PET-OMat-S (machine-learned potential) predicts that Ga3Cu3SeS5 in P31m has a volume of 18 Å³/atom.

PBEsol predicts that Fr3K2AgSbP in R3m has a volume of 38 Å³/atom.

r2SCAN predicts that scandium manganese arsenide (Sc6MnAs2) in P-62m has a volume of 20 Å³/atom.

SevenNet-0 (machine-learned potential) gives gold aluminum selenide (AuAlSe2) in I-42d a volume of 25 Å³/atom.

HSE06 predicts that lanthanum niobium oxide (La3NbO7) in Cmcm (ε_[010] = +2.4%, uniaxial) has a volume of 15 Å³/atom. In the lab, unstrained La3NbO7 (Cmcm) shows a volume of 15.01 Å³/atom (diffraction).

r2SCAN predicts that the Co-Ag-Ni compound Co4AgNi in P-6m2 has a volume of 12 Å³/atom.

r2SCAN predicts that gallium bismuth antimonide (Ga2BiSb) in P-4m2 (67% unlike-species pairs, P-4m2 ordering) has a volume of 30 Å³/atom.

MACE-MPA-0 (machine-learned potential) gives niobium gallium nitride (Nb3GaN) in Cmcm ((001) biaxial strain, ε = +1.6%) a volume of 15 Å³/atom.